First-principles data

compound	symmetry	case	method	volume [Å³/atom]	observed
orthorhombic Lu₂In₃Al₃	Pmm2	-	WC	20.6	-
monoclinic Ta₂Nb₄C₃	Cm	-	r²SCAN	14.0	-
β-cuprous bromide	P6₃mc	-	PBE	23.4	volume = 23.77 Å³/atom (diffraction)
orthorhombic Li₂CoCl₄	Cmmm	-	MACE-MPA-0 (machine-learned potential)	19.7	-
hexagonal MoCo₉	P6̄m2	-1.6% biaxial strain in the (0001) plane	PBEsol	10.7	-
tetragonal Pb₂MnTeO₆	I4/mmm	-	PBE+U	13.7	-
monoclinic GeSi₅C₅Sn	Pm	-	PBEsol	12.4	-
cubic perovskite caesium germanium bromide	-	-	PBEsol	33.2	-
tetragonal mercuric fluorosilicate	P4/mmm	-	r2SCAN+D3(BJ)	18.1	-
monoclinic V₃Mn₃Sn₂	Pm	-	PBEsol	14.0	-
orthorhombic ScNiF₅	Cmcm	-	PBE+U	14.2	-
cubic AgIn	Fd3̄m	-	PET-OMat-S (machine-learned potential)	21.7	-
orthorhombic Sn₂BiNbO₆	Amm2	-	r2SCAN+rVV10	16.2	-
Sb8Se3Te	P3m1	-	PBE	29.9	-
quartz (silicon dioxide)	P3₂21	-3% biaxial strain in the (0001) plane	PBE	12.7	unstrained SiO2 (P3221): volume = 12.56 Å³/atom (diffraction)
orthorhombic Ta₂HfTiO₈	Immm	-	PBEsol	11.6	-